DFT results

formula	space group	system	theory	remark	highest phonon wavenumber at q = 0 (without LO–TO splitting) [1/cm]	measured
Co4Fe	#166	-	GGA-PBEsol	without LO-TO splitting	301	-
AsLa4PSb2	#10	-0.5% uniaxial strain along [001]	GGA-PBEsol	without LO-TO splitting	208	-
Cd4Hg2STe5	#156	+2% biaxial strain in the (0001) plane, other dimensions held	GGA-PBEsol	without LO-TO splitting	251	-
Ga3LaPt	#107	-	GGA-PBEsol	without LO-TO splitting	224	-
Ga3InP3Sb	#6	-	optPBE-vdW	without LO-TO splitting	326	-
trigonal BaSi2	-	-	PET-MAD-S 1.6 (machine-learned potential)	without LO-TO splitting	413	BaSi2 (orthorhombic, Pnma): highest zone-centre phonon = 486 cm⁻¹ (film, Raman microscopy)
AlGa4N5	#82	-	GGA-PBEsol	without LO-TO splitting	696	-
AlAuCu	#40	-	GGA-PBEsol	without LO-TO splitting	289	-
MgNi2Zn3	P6/mmm	-	GGA-PBEsol	without LO-TO splitting	326	-
As2SiSn	#122	-	LDA	without LO-TO splitting	396	-
Ag2Cu2LaMg	#164	on the lattice of MgLaAg2Zn2	GGA-PBEsol	without LO-TO splitting	210	-
Ag2PdY3	#123	on the lattice of Y3PdZn2	r²SCAN	without LO-TO splitting	172	-
MgNbRh2	#123	-	GGA-PBEsol	without LO-TO splitting	305	-
AlAsSeSi	#156	+1% uniaxial strain along [11-20]	optB88-vdW	without LO-TO splitting	488	-
HfZr3Nb2N6	P-6m2	-	PET-MAD-S 1.6 (machine-learned potential)	without LO-TO splitting	668	-
NiAu4Ag	P4/mmm	-	r²SCAN	without LO-TO splitting	210	-